DFT results

DFT (LDA) run on Xe [Fm-3m, #225], at 4 GPa finished: electron band mass = 0.41 m_0
DFT-r2SCAN run on Fe3Co3PdNi5 intermetallic [Pmm2, #25] finished: net magnetization = 1.48 μB/atom
r²SCAN0 run on sodium indium oxide NaInO2 [R-3m, #166], -2.4% uniaxial strain along [1-100] finished: theoretical band gap = 4.73 eV [observed: unstrained NaInO2 (R-3m): band gap = 3.85 eV (powder, diffuse reflectance)]
DFT-HSE06 run on Pb3Mg2S3Se2 [Imm2, #44], +1% biaxial strain in the (001) plane finished: cell volume per atom = 24.6 Å3/atom
DFT-HSE06 run on uranium platinum carbide U2PtC2 [I4/mmm, #139] finished: net magnetization = 0.76 μB/atom
SevenNet-0 (machine-learned potential) run on BaMgAg2Ta2O8 [P-3] finished: heat of formation = -2.27 eV per atom
r²SCAN+D3(BJ)-ATM run on Sc4CSeS2 [Fmmm, #69] finished: theoretical band gap = 0.00 eV
AM05 run on Sc2GaAl3 intermetallic [R-3m, #166] finished: cell volume per atom = 17.5 Å3/atom
DFT-r2SCAN run on In5P4Sb [I-4m2], +1.5% uniaxial strain along [001] finished: cell volume per atom = 27.6 Å3/atom
PET-OMAD-S (machine-learned potential) run on Co2LiSbSe4 [I-42m, #121] finished: cell volume per atom = 21.8 Å3/atom
MEAM (force field) run on Co3Al2 [P4/mmm] finished: cell volume per atom = 11.6 Å3/atom
evGW@r²SCAN run on MgCdZn4Se6 [P3m1] finished: theoretical minimum direct energy gap = 2.425 eV
WC run on cesium lead iodide CsPbI3 [Cmcm, #63], -0.8% biaxial strain in the (001) plane finished: cell volume per atom = 43.6 Å3/atom [observed: unstrained CsPbI3 (Pnma): volume = 44.39 Å³/atom (293 K, diffraction)]
PET-OMat-S (machine-learned potential) run on CaGd3Cd12 intermetallic [P-6m2, #187] finished: heat of formation = -0.29 eV per atom
PET-OMat-S (machine-learned potential) run on iridium platinum cobalt silicide IrPtCo6Si4 [Pm, #6], -0.5% biaxial strain in the (001) plane finished: cell volume per atom = 11.7 Å3/atom
DFT-r2SCAN run on SrRu2Pb2 [I4/mmm] finished: theoretical band gap = 0.00 eV
DFT-r2SCAN run on Ti2Fe intermetallic [I4/mmm, #139], +1.5% biaxial strain in the (110) plane finished: theoretical band gap = 0.00 eV
PBEsol+D3(BJ) run on AlGa3Se3S [P3m1, #156], at 4.5 GPa finished: cell volume per atom = 20.7 Å3/atom
DFT-HSE06 run on CaZrSeO6 [P312], +1.6% biaxial strain in the (11-20) plane (remark: doubtful) finished: harmonic average of the effective mass of holes over crystal directions = 5.461 m_0
vdW-DF-cx run on IrGe [P63mc] finished: electronic DOS in a window of about ±0.2 eV centered on the Fermi energy = 0.536 states/eV per atom, Fermi-surface average of v_F = 5.740 10⁵ m/s
PET-OMat-S (machine-learned potential) run on CaCu4In2Sn intermetallic [R-3m, #166] finished: cell volume per atom = 19.8 Å3/atom
DFT-PBEsol run on CoAg2GeSe4 [Pmn2_1, #31] (remark: not the ground state) finished: electronic DOS in a window of about ±0.4 eV centered on the Fermi energy = 0.499 states/eV per atom, spin polarisation near the Fermi level = -43.49 %, largest local spin magnetic moment μ_spin = 1.913 Bohr magnetons
EAM (force field) run on TaW2Mo5 intermetallic [P4/mmm, #123] finished: speed of sound (shear waves, polycrystal) = 3.024 km s⁻¹, Debye temperature (elastic) = 399.5 K
HISS run on lithium iron nitride Li4FeN2 [Immm, #71] (remark: doubtful: this method may have relaxed the cell to another structure than the given one) finished: theoretical band gap = 0.00 eV
evGW0@r²SCAN run on LaYSc2O6 [P4/mmm] finished: theoretical minimum direct energy gap = 4.029 eV
DFT-HSE06 run on LaZn3Al intermetallic [I4mm, #107], +1.6% uniaxial strain along [110] finished: electronic DOS in a window of about ±0.2 eV centered on the Fermi energy = 0.321 states/eV per atom
r²SCAN+D3(BJ) run on magnesium tin zinc oxide MgSn2ZnO4 [Imm2, #44] finished: cell volume per atom = 16.4 Å3/atom
MACE-MPA-0 (machine-learned potential) run on barium cobalt nickel antimonide Ba2CoNiSb2 [P-6m2, #187] finished: lowest optical phonon frequency at Γ (imaginary shown as negative) = 50.79 1/cm
DFT-HSE06 run on Zn2Ge2PAs3 [P1], P1 order (remark: doubtful: it includes the strain energy of another functional's geometry) finished: heat of formation = -0.20 eV per atom
DFT-r2SCAN run on lanthanum nickel ruthenium silicide LaNiRuSi2 [P4/nmm, #129] finished: cell volume per atom = 16.9 Å3/atom
WC run on ScPdGa intermetallic [P-6m2, #187] finished: theoretical band gap = 0.00 eV
DFT-HSE06 run on Hf2CAs [P6_3/mmc, #194] (remark: without LO-TO splitting) finished: highest Γ-point phonon frequency = 526 1/cm